First-principles data

Cu7Cd (space group Fm-3m, No. 225), P = 5 GPa by DFT (r2SCAN) => volume 12.2 Å³ per atom
SnSiN2 (space group Ima2, No. 46), P = 20 GPa by DFT (PBEsol) => volume 11.2 Å³ per atom
PtCdIn (space group P4/nmm, No. 129) by PET-OMat-S (machine-learned potential) => volume 22.6 Å³ per atom
CuGe4Se3Te2 (space group I4mm), at 1 GPa by optB88-vdW => volume 24.2 Å³ per atom
Ba2Fe2O5 (space group P4/mmm) by DFT (r2SCAN) (remark: not the ground state) => volume 14.3 Å³ per atom
Ba7Sb3N2 (space group I4/mmm, No. 139), P = 4.5 GPa by DFT (PBEsol) => volume 30.8 Å³ per atom
Zr3C2 (space group P4/mbm, No. 127) by DFT (PBEsol) => volume 13.2 Å³ per atom
Ba3Ge2Si2 (space group Immm) by PET-OMat-S (machine-learned potential) => volume 30.1 Å³ per atom
4H-germanium by Tersoff (force field) => volume 22.6 Å³ per atom [lab value: Ge (Fd-3m): volume = 22.64 Å³/atom (298 K, diffraction)]
α-magnesium sesquicarbide, P = 12 GPa by r2SCAN+rVV10 => volume 11.2 Å³ per atom
Zr3O (space group R-3c, No. 167) by hybrid DFT (HSE06) => volume 17.8 Å³ per atom [lab value: volume = 17.83 Å³/atom (diffraction)]
Ba2Pt3CuSn4 (space group P-4m2, No. 115), P = 0.5 GPa by DFT (PBEsol) => volume 23.3 Å³ per atom
Cr2Fe (space group Fmmm, No. 69) by DFT (PBEsol) => volume 11.0 Å³ per atom
Sr2Sc2O5 (space group P4/mmm, No. 123), under uniaxial strain of -1% in the [100] direction by vdW-DF2 => volume 15.4 Å³ per atom
Heusler MnCo2Si (space group Fm-3m, No. 225), under biaxial strain of +1.2% in the (001) plane by DFT (PBEsol) => volume 10.9 Å³ per atom [lab value: unstrained MnCo2Si (Fm-3m): volume = 11.09 Å³/atom (diffraction)]
MgCdZnSe3 (space group P63mc, No. 186), P = 3 GPa by PET-OMat-S (machine-learned potential) => volume 25.3 Å³ per atom